First-principles data

Si2Th3 [P4/mbm]
functional: SevenNet-l3i5 (machine-learned potential)
remark: without LO-TO splitting
highest phonon wavenumber at q = 0 (without LO–TO splitting): 310 cm⁻¹

CNb6P5 [P2/m]
functional: DFT (PBEsol)
shortest center-to-vertex distance in the C coordination polyhedron: 2.149 Å
d_max from C to its first coordination shell: 2.237 Å

Cd5MgO6 [P31m]
functional: MACE-MPA-0 (machine-learned potential)
volume: 16 Å3/atom

Pb2SSe [Amm2]
functional: PBE0@PBE
calculated E_gap: 1.8 eV
observed: PbS0.5Se0.5 (alloy, Fm-3m): band gap = 0.33 eV (300 K)

ordered Ge2.5Si0.5N4 [R-3m], biaxial ε_∥ = +1.5%, (0001) plane
functional: DFT (PBE)
lattice constant a: 5.904 Å
lattice parameter c: 14.18 Å
density: 5.859 g/cm^3
mean nearest-neighbour distance: 1.943 Å
shortest center-to-vertex distance in the N coordination polyhedron: 1.890 Å
d_max from N to its first coordination shell: 2.021 Å

GePt6Si2 [P-62m]
functional: r2SCAN meta-GGA
remark: doubtful: it includes the strain energy of another functional's geometry
E_f: -0.5 eV/atom

Hf5N7Zr2 [C2/m]
functional: r2SCAN meta-GGA
volume: 12 Å3/atom

Zr2Rh [I4/mcm], -2.25% biaxial strain in the (001) plane
functional: r2SCAN meta-GGA
remark: without LO-TO splitting
highest phonon wavenumber at q = 0 (without LO–TO splitting): 202 cm⁻¹

MnFeCo6 [P4/mmm]
functional: DFT (PBE)
remark: doubtful
spin polarization near E_F: -25.13 %
largest single-site spin moment (m_max): 2.550 Bohr magnetons

ordered Nb0.8Ta0.2N [R-3m]
functional: PET-OMat-S (machine-learned potential)
E_f: -0.9 eV/atom

Bi2SSeTe, nanosheet, +0.75% in-plane biaxial strain
functional: HSE03
remark: doubtful
VBM depth below vacuum: 6.3 eV

Cr3GeN [R-3m]
functional: DFT (PBE)
net magnetic moment μ: 0.0 μB per atom